Computed values

At the GGA-PBEsol level, Co2Pt3Ni3 (space group Cm) shows a computed band gap E<sub>g</sub> of 0.00 eV.
According to HSE, W<sub>4</sub>Ta (space group I4/m, No. 87) has a computed band gap E<sub>g</sub> of 0.00 eV.
According to r²SCAN, RhLiSi<sub>2</sub>O<sub>6</sub> (space group R3, No. 146) has a computed band gap E<sub>g</sub> of 2.83 eV.
At the r²SCAN level, C<sub>16</sub>H<sub>16</sub>N<sub>2</sub>S<sub>4</sub> (space group P-1, No. 2) shows a computed band gap E<sub>g</sub> of 2.02 eV.
At the LC-ωPBE level, PCl<sub>5</sub> (space group P2<sub>1</sub>/c, No. 14) shows a computed band gap E<sub>g</sub> of 9.65 eV.
At the TPSS level, MoSiGe (space group P3<sub>2</sub>12, No. 153) (-0.75% biaxial strain parallel to (11-20)) (remark: doubtful: the gap is so narrow that the bands may be crossed or inverted) shows a computed band gap E<sub>g</sub> of 0.06 eV.
According to HSE, HfPdRuGa (space group F-43m) (on the lattice of HfPdNiGa) has a computed band gap E<sub>g</sub> of 0.00 eV.
According to HSE, LuSe<sub>2</sub> (space group Pmmn, No. 59) (+3% strain along [100], no Poisson relaxation) (remark: doubtful: the cells may differ in a second way, such as a distortion that only some of them made, so their differences needn't come from the stated change) has a computed band gap E<sub>g</sub> of 0.53 eV.
At the HSE level, CdBa<sub>2</sub>B<sub>2</sub>O<sub>6</sub> (space group R-3m, No. 166) shows a computed band gap E<sub>g</sub> of 4.99 eV.
At the HSE level, Ir<sub>6</sub>WMoGe<sub>8</sub> (space group R3, No. 146) (P = 16 GPa) shows a computed band gap E<sub>g</sub> of 0.00 eV.
According to HSE12s+SOC, Zr<sub>3</sub>HfSb<sub>2</sub>P<sub>2</sub> (space group P3m1, No. 156) (under biaxial strain of -1.5% in the (10-10) plane, other dimensions fixed) has a computed band gap E<sub>g</sub> of 0.00 eV.
According to LDA (VWN), AlSc<sub>2</sub>InO<sub>5</sub> (space group P3m1, No. 156) has a computed band gap E<sub>g</sub> of 0.00 eV.
At the HSE06+D3(BJ) level, Sn3TiS4Se4 (space group P2/m) shows a computed band gap E<sub>g</sub> of 0.63 eV.
At the vdW-DF2 level, SnCu<sub>2</sub>Sb (space group P-6m2, No. 187) (lattice fixed to that of Ni<sub>2</sub>SnSb) shows a computed band gap E<sub>g</sub> of 0.00 eV.
At the optB86b-vdW level, PtCoMnHf (space group Pmmm, No. 47) (-0.5% biaxial strain parallel to (001)) shows a computed band gap E<sub>g</sub> of 0.00 eV.
According to B3LYP, ZnIn2Se4 (space group P-42m) has a computed band gap E<sub>g</sub> of 1.92 eV. Experimentally, ZnIn2Se4 (I-4) has a band gap of 1.82 eV.